DFT results

[MACE-MPA-0+D3(BJ) (machine-learned potential)] rhombohedral Sb2Se3 (space group R-3m, no. 166): volume = 26.1 Å³ per atom [observed: Sb2Se3 (Pnma): volume 27.09 Å³/atom (diffraction)]
[rSCAN] Na3SbS4 (space group I-43m): formation energy = -0.95 eV per atom
[GGA-PBEsol] BiVSe4 (space group P21/m, no. 11), P21 starting geometry: energy relative to the Cmcm structure = -33.36 meV/atom
[GGA-PBEsol] AlVC2 (space group P3m1, no. 156), ε_biax = +2% in the (0001) plane, all other strains zero: mean distance to the nearest neighbour = 2.000 Å, shortest distance from V to its first shell of neighbours = 1.981 Å, longest distance from V to its first shell of neighbours = 2.039 Å
[optB86b-vdW] BaHg (space group Pm-3m, no. 221), (001) plane strained biaxially by +1% (remark: without LO-TO splitting): highest zone-center phonon frequency = 74 cm⁻¹
[HSE06@PBE] BaTeSe (space group Fmmm, no. 69), (010) plane strained biaxially by -0.5%: calculated band gap = 1.14 eV
[LAK] Bi2PtSnO6 (space group R-3, no. 148) (remark: doubtful: it includes the strain energy of another functional's geometry): formation energy = -1.12 eV per atom
[DFT-LDA] NbSSe (space group P-6m2, no. 187), +1.5% [1-100] uniaxial strain (remark: doubtful: the differences between the cells may be largely numerical noise or rounding): density of states within about 0.2 eV of the Fermi level = 0.904 states/eV per atom
[GGA-PBE] Ba2SbI (space group P4/mmm, no. 123), (001) plane strained biaxially by +1.6%: lattice constant a = 5.155 Å, lattice constant c = 6.998 Å, density = 4.673 g/cm³, mean distance to the nearest neighbour = 3.499 Å, shortest distance from Ba to its first shell of neighbours = 3.499 Å, longest distance from Ba to its first shell of neighbours = 3.645 Å
[r²SCAN+rVV10] TaSnS4 (space group P2/m) (remark: doubtful: it includes the strain energy of another functional's geometry): formation energy = -0.87 eV per atom
[GGA-PBE] CoNiSi4 (space group P4/mmm), -4.5% biaxial strain in the (001) plane (remark: without LO-TO splitting): highest zone-center phonon frequency = 431 cm⁻¹
[optB88-vdW] Sc2GeSiO7 (space group Cm, no. 8) (remark: doubtful: it includes the strain energy of another functional's geometry): formation energy = -3.11 eV per atom